Calculated properties

HSE06 hybrid DFT run on MgTiIrGa (F-43m) finished: calculated E_g (direct) = 1.759 eV
revPBE0 run on tantalum pentoxide (Ta₂O₅) (Cmmm), shear strain of +1.8% between the [100] and [010] directions finished: calculated E_g (direct) = 5.042 eV; vs experiment: unstrained Ta2O5 (Amm2): band gap = 4.0 eV (powder, diffuse reflectance)
r2SCAN+D4 run on AuBiO₂ (C2/m) finished: calculated E_g (direct) = 2.094 eV
DFT (PBEsol) run on RbNaS (P4/nmm), ε_[001] = -1%, uniaxial finished: calculated E_g (direct) = 2.457 eV
HSEsol run on Ba₂SrS₃ (Immm) finished: calculated E_g (direct) = 3.260 eV
GLLB-SC run on Ga2BN2P (Imm2) finished: calculated E_g (direct) = 2.081 eV
HSE06 hybrid DFT run on Cs₂CaCdBr₆ (Fm-3m) finished: calculated E_g (direct) = 4.017 eV
HSE06+D3 run on zirconium disulfide (ZrS₂) (P6₃mc) finished: calculated E_g (direct) = 2.571 eV
HSE06 hybrid DFT run on MgAg₂SnS₄ (P-42m), biaxially strained by -1% in the (001) plane finished: calculated E_g (direct) = 1.678 eV, strain energy = 0.811 meV per atom, mean in-plane stress σ_∥ (positive = tensile) = -0.547 GPa
HSE06 hybrid DFT run on N2H8AtCl (F-43m), at 3 GPa finished: calculated E_g (direct) = 5.121 eV
PBEsol0 run on Sc₂BiSbSe₄Te₂ (Cm) finished: calculated E_g (direct) = 1.879 eV
HSE06 hybrid DFT run on wurtzite indium phosphide, -4.5% equibiaxial strain in (10-10), other strain components zero finished: calculated E_g (direct) = 1.769 eV; vs experiment: InP (P63mc): band gap = 1.42 eV (nanostructure, 300 K, photoluminescence)
HISS run on InGa2P2As (Cm), on the lattice of InGa2P2Sb finished: calculated E_g (direct) = 1.484 eV
DFT-LDA run on TaCoCuAl (F-43m) (remark: doubtful: the gap is so narrow that the bands may be crossed or inverted) finished: calculated E_g (direct) = 0.717 eV
PBEsol+SOC run on lutetium oxide (Lu₂O₃) (P-3m1), pressure: 8 GPa finished: calculated E_g (direct) = 3.929 eV; vs experiment: Lu2O3 (Ia-3) at ambient pressure: band gap = 5.5 eV
HSE06 hybrid DFT run on Na₂CuAsSe₄ (I-42m), lattice fixed to that of Na₂CuAsS₄ finished: calculated E_g (direct) = 1.240 eV